Calculated properties

Compound	Symmetry	System	Method	Remark	Result	experiment
FeLiP	P4/nmm, #129	chromium-for-iron substitution, 25% Cr	DFT (PBEsol)	-	unit-cell parameter a 3.632 Å; unit-cell edge length c 6.019 Å; avg. dopant–NN distance (4 neighbors) 2.257 Å; volume change per atom 1.039 %	-
TiBe12	C2/m, #12	neutral beryllium vacancy defect (12-fold site), 26-atom cell, Be-rich	PET-OMAD-S (machine-learned potential)	-	formation energy 1.55 eV	-
KCl	Pm-3m, #221	-	DFT-LDA	-	G_VRH 16.46 GPa; aggregate Young's modulus Y (VRH) 41.72 GPa; C11 64.04 GPa; C12 12.83 GPa; C44 12.15 GPa; highest Γ-point phonon frequency of the simulation cell 172.9 1/cm	KCl (Fm-3m): shear modulus = 9.51 GPa (isotropic average of measured elastic constants), Young's modulus = 24 GPa (single crystal, 298 K, forged)
SnPbI6	R3, #146	two-dimensional crystal, 1 layer	DFT-LDA	doubtful: it includes the strain energy of another functional's geometry	ΔEf -0.71 eV atom⁻¹	-
2H-Ge	-	under +2.4% of biaxial strain in the (0001) plane	DFT (PBEsol)	-	unit-cell parameter a 4.102 Å; unit-cell edge length c 6.559 Å	Ge (P63/mmc): a = 3.986, c = 6.577 Å (nanostructure, synchrotron X-ray diffraction)
TiMoC	I-4m2	(100) surface, 8.5 Å film	DFT (PBE)	-	surface formation energy 2.12 J/m2	-
CuPt-ordered Ga2AsSb (11-20)	R3m, #160	10.4 Å film	revPBE	-	calculated direct gap Eg,dir 0.627 eV	bulk GaAs0.5Sb0.5 (alloy, F-43m): band gap = 0.81 eV
ZrScBC2	Cmcm	-	r2SCAN meta-GGA	-	mean interatomic distance between zirconium and its 5 nearest neighbouring atoms 2.334 Å	-
Ga2AlAs3	Imm2	(010) surface, 6.1 Å film	HSE06@PBE	-	calculated direct gap Eg,dir 1.463 eV	-
D019 SnTi3 (0001)	-	4.7 Å film	PW91	-	N(E) within ~0.2 eV of EF 1.988 states/eV per atom	-
In3AlP4	P3m1	(11-20) surface, 8.1 Å film	RPBE	-	electron affinity χ 3.38 eV	-
chloromagnesite (MgCl2)	-	two-dimensional crystal, 2 layers	DFT-LDA	-	ionisation energy 8.35 eV	-
rock-salt ZnO (001)	Fm-3m, #225	10.8 Å film	HSE06@PBE	-	calculated electronic band gap 2.36 eV	bulk ZnO (phase not stated): band gap = 3.4 eV (Zn-excess phosphor)
AuSb2	Pa-3	As substituting for Sb, 1 in 16	PET-OMat-S (machine-learned potential)	-	substitution energy 0.24 eV	-
zinc-blende CdSe (110)	F-43m, #216	8.6 Å film	BLYP+D3(BJ)	-	electron affinity χ 4.01 eV	CdSe (hexagonal, P63mc): electron affinity = 4.95 eV
NiCoSi4	P4/mmm, #123	-	DFT (PBE)	-	bulk modulus B0 166 GPa	-
AlGa2Ta	I-4m2, #119	-	DFT (PBEsol)	-	ΔEf -0.28 eV atom⁻¹	-
PdCdO2	Pmna, #53	-	DFT (PBE)	-	electron band mass 0.56 m_e	-
B2PSb (11-20)	P3m1, #156	8.7 Å film	HSE03	-	calculated direct gap Eg,dir 1.173 eV	-
AlGa2P3	P3m1, #156	tin-for-gallium substitution (site 2 of 2), 1 in 8	PET-OMAD-S (machine-learned potential)	-	substitution energy 0.88 eV	-
NbTaO5 (010)	P2_1/m, #11	5.7 Å film	DFT (PBEsol)	-	calculated direct gap Eg,dir 2.583 eV	-
GaIn3P4	P3m1, #156	neutral phosphorus vacancy defect (site 3 of 8), 48-atom cell, from the pure elements	PBEsol+D3(BJ)	doubtful: it includes the strain energy of another functional's geometry	formation energy 3.38 eV	-
InAl3N4	Pm-3m, #221	-	HSE06 hybrid DFT	-	calculated max. energy gap near EF 3.084 eV; calculated highest occupied to lowest unoccupied eigenvalue gap 3.084 eV	-
Zr2InC MAX phase	P63/mmc	neutral Zr interstitial, 32-atom cell, from the pure elements	DFT (PBEsol)	-	formation energy 3.76 eV	-
TiZrTe4	P2/m, #10	two-dimensional crystal, 1 layer	vdW-DF-cx	-	work function 4.89 eV	-
AlScMgO4	R3m, #160	-	DFT (PBE)	-	unit-cell parameter a 3.267 Å; unit-cell edge length c 25.07 Å	-
Cu2SrO3 (100)	Pmmn, #59	5.9 Å film	DFT (PBEsol)	-	average nearest-neighbor distance ⟨dNN⟩ 2.003 Å; geometric slab thickness excluding atomic radii 4.061 Å; minimum interatomic distance 1.863 Å	-
AlGaNAs	P3m1, #156	germanium-for-arsenic substitution, 1 in 9	DFT (PBE)	-	N(E) within ~0.4 eV of EF 0.158 states/eV per atom	-
WMoGeSi3	Amm2	-	DFT (PBE)	-	bulk modulus B0 200 GPa	-
ZrHf3Te3S2Se3	Cm, #8	-	MACE-MPA-0 (machine-learned potential)	doubtful: it includes the strain energy of another functional's geometry	mixing enthalpy with respect to Cm Hf3ZrS5Se3 and Cm Hf3ZrTe5Se3 11.77 meV/atom	-
WCo	P-6m2	(11-20) surface, 8.1 Å film	RPBE	-	total magnetic moment per atom 0.34 μB per atom	-
NiPdSi	P31m, #157	neutral silicon vacancy defect (next to 6 Ni and 3 Pd), 27-atom cell, from the pure elements	AM05	doubtful: it includes the strain energy of another functional's geometry	formation energy 4.15 eV	-